Simulation summary

tetragonal Cd1 F4 Nd4 S5 [#129] was studied in r2SCAN (remark: 4f levels left out), where its theoretical minimum direct band gap equals 1.79 eV.
hexagonal Ca1 Ge1 O9 Si3 [#188] was studied in r2SCAN, where its theoretical minimum direct band gap equals 5.05 eV.
In(IO3)3 [P63] was studied in HSE06+D3, where its theoretical minimum direct band gap equals 5.08 eV, its ρ equals 5.23 g/cm^3 and its energy above the convex hull of competing phases equals 12 meV atom⁻¹.
tetragonal lithium magnesium germanate [#91] was studied in HSE06, where its theoretical minimum direct band gap equals 6.35 eV. In experiments on Li2MgGeO4 (orthorhombic Pmn2_1, Pmn21), the band gap is 5.47 eV (powder, 300 K, diffuse reflectance spectroscopy).